Computed values

According to LDA, C6H7N3OS (space group P21/c) (at 2 GPa) has a calculated minimum direct energy gap of 2.263 eV.
According to r²SCAN, orthorhombic BaCr$_{2}$O$_{4}$ (space group Imma) (remark: not the ground state) has a calculated minimum direct energy gap of 2.463 eV.
According to r²SCAN, trigonal SrHfSb$_{2}$O$_{8}$ (space group P$\bar{3}$) (keeping the SrHfP$_{2}$O$_{8}$ lattice) has a calculated minimum direct energy gap of 2.890 eV.
According to evGW0@PBEsol, rhombohedral CGa$_{4}$Cl$_{6}$O (space group R3m) (under an applied pressure of 1 GPa) has a calculated minimum direct energy gap of 4.813 eV.
At the LDA level, monoclinic WMo$_{3}$SSe$_{7}$ (space group Pm) shows a calculated minimum direct energy gap of 1.201 eV.
According to HSE06, Sr3Zn3SeTeS4 (space group C2) has a calculated minimum direct energy gap of 2.108 eV.
According to TPSSh, Ga2SSe2 (space group Cc) has a calculated minimum direct energy gap of 2.439 eV.
According to HSE06, rhombohedral BSiPN$_{4}$ (space group R3) has a calculated minimum direct energy gap of 6.133 eV.
At the SCC-DFTB+LJ (tight binding) level, C16H12O2 (space group P21) shows a calculated minimum direct energy gap of 3.178 eV.
At the PBE0 level, monoclinic Pb$_{7}$SnS$_{6}$Se$_{2}$ (space group P2/m) (+3% biaxial strain in (100), no Poisson relaxation) (remark: doubtful: the k-points may have missed a band edge, or a crossing of bands) shows a calculated minimum direct energy gap of 1.352 eV.
In experiments on unstrained CdSnO3 (ilmenite, R-3), the band gap is 3.07 eV. According to DD-RSH-CAM, ilmenite-type cadmium metastannate (+1% axial strain in the [11$\bar{2}$0] direction) has a calculated minimum direct energy gap of 4.042 eV.
According to r²SCANh, orthorhombic lithium permanganate (space group Cmcm) has a calculated minimum direct energy gap of 2.512 eV and a median energy of optical transitions of 5.407 eV.
According to RS-DDH, tetragonal CsBe$_{4}$As$_{3}$ (space group P4/mmm) has a calculated minimum direct energy gap of 1.367 eV.
At the HSE06 level, orthorhombic Ge$_{3}$Sn$_{2}$SeTe$_{4}$ (space group Imm2) (+2% biaxial strain parallel to (001)) shows a calculated minimum direct energy gap of 0.341 eV, an E(ε) − E(0) of 6.691 meV per atom and a mean biaxial stress (tension positive) of 1.857 GPa.
At the HSE12s level, triclinic CH$_{2}$N$_{4}$ (space group P1) shows a calculated minimum direct energy gap of 7.008 eV and a hole effective mass m$_{h}$* harmonically averaged over directions of 3.388 m_0.
At the HSE06+D3(BJ) level, monoclinic Hf$_{2}$Ti$_{2}$SnS$_{10}$ (space group C2/m) (under an applied pressure of 6 GPa) shows a calculated minimum direct energy gap of 0.956 eV.
At the HSE06 level, tetragonal LuAgS$_{2}$ (space group I4$_{1}$md) (under an applied pressure of 6 GPa) shows a calculated minimum direct energy gap of 3.638 eV and a hole effective mass m$_{h}$* harmonically averaged over directions of 0.427 m_0.
According to GLLB-SC, GeBr3 (space group R-3) has a calculated minimum direct energy gap of 4.446 eV.
At the HSE06 level, orthorhombic Sr$_{2}$CdF$_{6}$ (space group Cmce) shows a calculated minimum direct energy gap of 6.720 eV.
At the HSE06 level, monoclinic SrCF (space group C2/m) shows a calculated minimum direct energy gap of 5.206 eV, a shear modulus (VRH average) of 17.70 GPa, a Young's modulus (Voigt–Reuss–Hill average) of 47.95 GPa, a polycrystalline Poisson's ratio ν (Hill average) of 0.355, a longitudinal sound velocity v$_{l}$ (polycrystalline) of 4.626 km s⁻¹ and a v$_{t}$ (polycrystal) of 2.194 km s⁻¹.
At the HSE06 level, tetragonal Cs$_{2}$NiH$_{4}$ (space group I4/mmm) shows a calculated minimum direct energy gap of 2.964 eV.
At the PBE0-1/3 level, trigonal Ba$_{2}$PbTe$_{3}$ (space group P$\bar{3}$m1) (+1% biaxial strain parallel to (0001)) shows a calculated minimum direct energy gap of 3.262 eV.
According to HSE06, tetragonal Pb$_{2}$Mg$_{2}$SSe$_{3}$ (space group P4mm) (under an applied pressure of 3 GPa) has a calculated minimum direct energy gap of 1.453 eV.
Measurements on Ga0.5In0.5N (alloy, wurtzite, P63mc) find a band gap of 1.75 eV (film, 295 K, optical absorption). At the HSE06+D3 level, trigonal ordered Ga$_{0.5}$In$_{0.5}$N (space group P$\bar{3}$m1) shows a calculated minimum direct energy gap of 1.934 eV.
At the HSE06 level, Fr2AsOF5 (space group I4mm) (at 6 GPa) shows a calculated minimum direct energy gap of 5.363 eV and a hole effective mass m$_{h}$* harmonically averaged over directions of 1.563 m_0.
At the HSE06 level, monoclinic Ga$_{6}$AlN$_{2}$As$_{5}$ (space group Cm) shows a calculated minimum direct energy gap of 0.886 eV.
According to TASK, orthorhombic InGa$_{3}$PSb$_{3}$ (space group Amm2) has a calculated minimum direct energy gap of 0.698 eV.
According to HSE06, rhombohedral CaGeSe$_{2}$O$_{8}$ (space group R$\bar{3}$m) has a calculated minimum direct energy gap of 4.413 eV.
According to WC, rhombohedral YRhH$_{6}$ (space group R$\bar{3}$m) has a calculated minimum direct energy gap of 1.864 eV.
As measured, HgTe (F-43m) has a band gap of 0.0 eV (300 K). According to GW (G0W0 from PBE), cinnabar-type mercuric telluride has a calculated minimum direct energy gap of 1.148 eV.
According to evGW0@PBEsol, CO (space group Pnma) (at 0.5 GPa) has a calculated minimum direct energy gap of 11.45 eV.
In experiments on Si (Fd-3m), the smallest direct gap is 3.4 eV (298 K, at Γ). At the rMS-RPBEl level, monoclinic elemental silicon (space group C2/m) shows a calculated minimum direct energy gap of 0.790 eV.